Calculated properties

rev-vdW-DF2 gives HgPb4S3Se2 (I4mm) a formation energy of -0.50 eV per atom.

PET-MAD-S 1.6 (machine-learned potential) gives AgBr4Fr2I2Lu (I4/mmm) a highest zone-centre vibration of the computed cell of 164.8 cm⁻¹.

DFT (r2SCAN) predicts that Al2As2GaSb (Imm2) (remark: doubtful) has a mean electron effective mass of 0.36 electron masses.

r2SCAN+D3(BJ)-ATM gives Ca2S2Se2Sn (Pbam) a volume of 24.1 Å³ per atom.

DFT (PBEsol) gives Ir2Nb2Sr (I4/mmm) a bulk modulus of 147 GPa.

DFT (r2SCAN) gives As6B7N (R3) a formation energy of -0.07 eV per atom.

DFT (PBEsol) gives Ni5Zr (Cmmm) (uniaxial strain ε = -0.8% along [010]) a density of states within about 0.2 eV of the Fermi level of 0.991 states/eV per atom, an energy relative to the unstrained cell of 0.226 meV/atom and a uniaxial stress, positive in tension of -1.026 GPa.

DFT (PBEsol) predicts that Ca2Pd2CoNiP4 (C222) has a density of states within about 0.2 eV of the Fermi level of 0.509 states/eV per atom, a spin polarisation near the Fermi level of -18.19 % and a largest spin moment on one atom of 0.788 μB.

DFT-LDA predicts that La3Bi6SbAs2 (C2/m) has a formation energy of -0.57 eV per atom.

hybrid DFT (HSE06) gives As3Cd2NSi2 (C2) a calculated band gap of 0.76 eV.

DFT (PBEsol) predicts that Na5CuO2Te (P4/mmm) (remark: without LO-TO splitting) has a highest zone-center phonon frequency of 643 cm⁻¹.

TM predicts that trigonal BaSi2 has a volume of 24.4 Å³ per atom. In the lab, BaSi2 (P-3m1) shows a volume of 25.20 Å³/atom (diffraction).